First-principles data

At the HSE06@PBE level, ordered Ga0.5In1.5O3 in Pm, monoclinic (+1% uniaxial strain along [100]) shows a calculated E_g of 2.38 eV.
According to LDA, a free-standing 2D crystal of MoSeTe3V has a calculated E_g of 0.00 eV.
At the r2SCAN level, PbNi2O3 in Cmmm (at 6 GPa) shows a calculated E_g of 0.00 eV.
At the RPBE level, Zn3S4 in Fd-3m shows a calculated E_g of 0.00 eV.
According to HSE06@PBE, AlGaInP3 in P3m1, trigonal has a calculated E_g of 1.78 eV.
When MgGeN2 (Pna21) is measured, the band gap is 4.28 eV (film, optical transmittance). At the PBE level, MgGeN2 in P3m1 (+1.6% uniaxial strain along [0001], other dimensions held) shows a calculated E_g of 0.00 eV.
At the PBE+D3(BJ) level, CuPt-ordered GaAlAs2 in R3m (+1.5% uniaxial strain along [1-100]) shows a calculated E_g of 0.75 eV.
At the r2SCAN level, MoS4Sn in P3m1, trigonal (on the lattice of SnMoSe4) shows a calculated E_g of 0.00 eV.
At the B3LYP level, Cl6Cs2CuSc in P-3m1, trigonal (-1.5% biaxial strain in the (11-20) plane) shows a calculated E_g of 3.80 eV.
At the HSE06@PBE level, H2Na2OS in Pm, monoclinic shows a calculated E_g of 3.98 eV.
According to LDA, ordered Hf0.5Ti0.5Br4 in P2, monoclinic has a calculated E_g of 1.66 eV.
At the r²SCAN+rVV10 level, CuF2 in Pbca, orthorhombic (remark: not the ground state) shows a calculated E_g of 0.99 eV.
According to r²SCANh, ordered Sc0.5In0.5N in C2/m, monoclinic (-2.25% biaxial strain in the (001) plane) has a calculated E_g of 2.54 eV.
According to PBEsol, HgPbSSe in R3m, rhombohedral (at 1 GPa) has a calculated E_g of 0.00 eV.
At the PBEsol level, C5Ta2TiW2 in I4/mmm, tetragonal shows a calculated E_g of 0.00 eV.
According to vdW-DF-cx, NbS6W2 in P-3m1, trigonal (at 3 GPa) has a calculated E_g of 0.00 eV.